Simulation summary

LDA predicts that Ba3Sn2O7 (I4/mmm) has a mean electron mass of 0.35 electron masses. r²SCAN predicts that KAsO2 (R-3m) has a mean electron mass of 0.37 electron masses. PBE predicts that CaCu2SiTe4 (I-42m) has a calculated smallest direct gap of 1.253 eV. WC gives GeSi3C6 (R3m) (remark: doubtful) a density of states within about 0.2 eV of the Fermi level of 0.169 states/eV per atom. PBEsol predicts that Co2Mn2N (Cmmm) has a net moment of 1.38 μB per atom. BLYP predicts that anatase-type ZrO2 (I41/amd) ((001) plane strained biaxially by +2%) has an energy relative to the unstrained cell of 8.691 meV/atom and a mean in-plane stress, positive in tension of 4.638 GPa. PBEsol predicts that a sheet of VSnSe4 has a work function of 5.42 eV. LDA gives rhombohedral AlLaO3 (R-3c) (remark: doubtful: it includes the strain energy of another functional's geometry) an energy relative to the I4/mcm structure of 0.19 meV/atom. SevenNet-0 (machine-learned potential) predicts that Ta2HfSrO8 (Cm) ((001) plane strained biaxially by -0.75%) has a mean in-plane stress, positive in tension of -2.878 GPa. rSCAN gives ScTaO4 (P-4m2) a hole mass (harmonic mean over directions) of 1.260 m_e. WC gives Al2BiLaO6 (I-42m) a mean electron mass of 0.30 electron masses. LDA gives AlCuBr4 (Cmmm) a mean electron mass of 0.27 electron masses. LDA predicts that MnLaPO (P4/nmm) (pressurized to 4 GPa) has a largest spin moment on one atom of 3.623 μB. Experiment gives MnLaPO (ZrCuSiAs type tetragonal, P4/nmm) at ambient pressure an ordered moment of 3.28 μB (powder, for Mn, neutron diffraction). PBE predicts that CoNb2B2 (P4/mnc) has an energy of formation of -0.58 eV per atom. PBE gives IrRu4 (Cm) a density of states within about 0.2 eV of the Fermi level of 0.785 states/eV per atom. PBE gives GeSi5C5Sn (P3m1) (+1% biaxial strain in the (0001) plane) a lattice constant a of 3.284 Å, a lattice constant c of 16.68 Å, a density of 4.177 g/cm³, a mean distance to the nearest neighbour of 1.956 Å, a shortest distance from Ge to its first shell of neighbours of 2.300 Å and a longest distance from Ge to its first shell of neighbours of 2.414 Å. CHGNet 0.3.0 (machine-learned potential) predicts that MnP-type NiSi (+2.4% [001] uniaxial strain, lateral dimensions fixed) (remark: doubtful: it relaxed to a cell whose proportions differ from the given one's by over 8%) has a lowest optical phonon at the zone centre (negative if imaginary) of 96.57 cm⁻¹. PBE+D3 gives 3C-SiC ((111) plane strained biaxially by -3%) a hole mass (harmonic mean over directions) of 0.521 m_e, an energy relative to the unstrained cell of 38.40 meV/atom and a mean in-plane stress, positive in tension of -19.91 GPa. When unstrained SiC (3C, F-43m) is measured, the hole mass is 0.45 m_e. PET-OMat-S (machine-learned potential) gives hexagonal ZnS an energy relative to the P3m1 structure of 1.81 meV/atom. PBE predicts that AlZrB4 (Pmmm) ((001) plane strained biaxially by +1%) has a lattice constant a of 3.143 Å, a lattice constant b of 3.458 Å, a lattice constant c of 5.299 Å, a density of 4.655 g/cm³, a mean distance to the nearest neighbour of 1.995 Å and a shortest distance from Zr to its first shell of neighbours of 2.488 Å. PBE gives CaPbTe2 (P4/mmm) (+1.6% biaxial strain in the (001) plane) a lattice constant a of 4.667 Å, a lattice constant c of 6.464 Å, a density of 5.926 g/cm³, a mean distance to the nearest neighbour of 3.232 Å, a shortest distance from Pb to its first shell of neighbours of 3.232 Å and a longest distance from Pb to its first shell of neighbours of 3.300 Å. PBEsol predicts that orthorhombic MgSiN2 (Pna21) (+2.4% uniaxial strain along [010]) has an energy relative to the unstrained cell of 3.846 meV/atom and a uniaxial stress, positive in tension of 4.787 GPa. CHGNet 0.3.0+D3(BJ) (machine-learned potential) gives BaSrHf2O6 (P4/mmm) (+1% uniaxial strain along [001]) an energy relative to the unstrained cell of 1.126 meV/atom and a uniaxial stress, positive in tension of 2.588 GPa. HSE03 gives an atomically thin sheet of Hf2SSe3 an electron affinity of 4.96 eV. PBEsol predicts that Ag2TaNbO6 (R-3) has a volume of 11.9 Å³ per atom. MACE-MPA-0 (machine-learned potential) gives ZnNi2La (P63/mmc) ((10-10) plane strained biaxially by +1.5%) a volume of 16.8 Å³ per atom. PBE gives AgNaK4Cl6 (Cmmm) ([010]–[001] shear strain: +3.38%) a mean electron mass of 0.52 electron masses. MACE-MPA-0 (machine-learned potential) predicts that CuNi6Co (P4/mmm) has a lowest optical phonon at the zone centre (negative if imaginary) of 145.2 cm⁻¹. TASK gives Rb2KCrF6 (Fm-3m) a largest spin moment on one atom of 2.873 μB. PBEsol gives AlCrW2N2 (P4mm) ((001) plane strained biaxially by -0.5%) a lattice constant a of 2.875 Å, a lattice constant c of 8.062 Å, a density of 11.83 g/cm³, a mean distance to the nearest neighbour of 2.160 Å, a shortest distance from W to its first shell of neighbours of 2.063 Å and a longest distance from W to its first shell of neighbours of 2.206 Å. PBE gives TiMoAl6 (P4/mmm) (-1% uniaxial strain along [001]) a density of states at the Fermi level of 0.336 states/eV per atom, an energy relative to the unstrained cell of 1.163 meV/atom and a uniaxial stress, positive in tension of -2.400 GPa. PBEsol gives BiCa4SbO (I4mm) an energy of formation of -1.63 eV per atom.